First-principles data

Cd2SiO4 (I4/mmm, no. 139), in the unit cell of Mg2SiO4 | HSE06@PBE | calculated smallest direct gap: 4.696 eV
ordered In0.5Al0.5As0.5Sb0.5 (P3m1, no. 156), biaxial ε∥ = -0.75%, (10-10) plane | HSE06 | calculated smallest direct gap: 0.689 eV
ε-FeSi | WC (remark: doubtful: the gap is so narrow that the bands may be crossed or inverted) | calculated smallest direct gap: 0.164 eV [observed: smallest direct gap = 0.08 eV (single crystal, 4.2 K, infrared reflectivity and THz spectroscopy)]
ordered Ta1.5Nb0.5O5 (Cm, no. 8) | RPBE | calculated smallest direct gap: 1.864 eV
CaInNH2 (P-6m2, no. 187), pressurized to 2 GPa | PBE0 | calculated smallest direct gap: 2.256 eV
Y2AlN3 (C2/m, no. 12) | PBE | calculated smallest direct gap: 0.677 eV
TaNbO5 (Pm, no. 6) | GW (G0W0 from PBE) | calculated smallest direct gap: 3.620 eV
AgLiTa2O6 (Cmmm, no. 65) | GW (G0W0 from PBE) | calculated smallest direct gap: 2.972 eV
PbSnI4 (R-3m, no. 166), biaxial ε∥ = +1%, (0001) plane | LDA | calculated smallest direct gap: 1.766 eV
Si3CO8 (C2, no. 5) | PBEsol | calculated smallest direct gap: 5.814 eV
ordered Mo0.75W0.25S1.5Se0.5 (P3m1, no. 156) | LDA | calculated smallest direct gap: 1.051 eV
ordered CdSn0.5Si0.5O3 (R3, no. 146) | PBE0@PBE | calculated smallest direct gap: 4.034 eV
Sc2ReO5 (P4/n, no. 85) | HSE06 | calculated smallest direct gap: 1.450 eV
SnPb3O4 (I4mm, no. 107), (001) in-plane biaxial strain of +2.4%, no out-of-plane cell relaxation | HSE06 | calculated smallest direct gap: 2.452 eV
wurtzite Si0.5Ge0.5, pressurized to 4 GPa | HSE06@PBE | calculated smallest direct gap: 1.308 eV
K2AgSbS4 (Fddd, no. 70) | HSE06@PBE | calculated smallest direct gap: 2.940 eV
ordered PtP1.75Sb0.25 (R3, no. 146) | LDA | calculated smallest direct gap: 1.276 eV
griceite (LiF) | GW (G0W0 from PBE) | calculated smallest direct gap: 13.14 eV [observed: band gap = 13.7 eV (rock salt, mostly low-temperature values)]
gamma-Sn3N4 | PBE | calculated smallest direct gap: 0.608 eV [observed: band gap = 1.6 eV (γ, spinel, direct, approximate)]
SnGeTi2O8 (P3), at 6 GPa | HSEsol | calculated smallest direct gap: 5.448 eV
tetragonal BaTiO3 (P4mm, no. 99), biaxial ε∥ = -1%, (001) plane | GW (G0W0 from LDA) | calculated smallest direct gap: 3.982 eV [observed: unstrained BaTiO3 (P4mm): smallest direct gap = 3.05 eV (298 K, optical absorption)]
Y3GaN4 (P3m1, no. 156) | PBEsol | calculated smallest direct gap: 1.219 eV
ordered InGa0.5Al0.5O3 (P-6m2, no. 187), biaxial ε∥ = -0.75%, (0001) plane | PBE0@PBE | calculated smallest direct gap: 4.242 eV
wurtzite BeO, biaxial ε∥ = +3.6%, (0001) plane | GW (G0W0 from PBE) | calculated smallest direct gap: 9.345 eV [observed: unstrained BeO (P63mc): band gap = 10.6 eV]
chalcopyrite-type LiPN2, (001) in-plane biaxial strain of -1.5%, no out-of-plane cell relaxation | HSE06@PBE | calculated smallest direct gap: 5.892 eV
LaLuAl2O6 (R32), +3% biaxial strain in the (0001) plane, other dimensions held | r2SCAN | calculated smallest direct gap: 5.409 eV
NaNO3 (R3m, no. 160) | GW (G0W0 from PBE) | calculated smallest direct gap: 6.819 eV
1T-SnS2, biaxial ε∥ = -1%, (0001) plane | GW (G0W0 from PBE) | calculated smallest direct gap: 2.741 eV [observed: unstrained SnS2 (CdI2 type (C6), P-3m1): smallest direct gap = 2.88 eV (direct transition, optical absorption)]
AlBN2 (Cm, no. 8) | PW91 | calculated smallest direct gap: 2.768 eV
C3Si (P-4m2, no. 115), biaxial ε∥ = -1%, (001) plane | HSE06 | calculated smallest direct gap: 2.881 eV
CsCl-type CsF (Pm-3m, no. 221) | HSE06@PBE | calculated smallest direct gap: 8.228 eV
NaAgCl2 (P-3m1, no. 164), biaxial ε∥ = -2.25%, (0001) plane | PBE | calculated smallest direct gap: 1.666 eV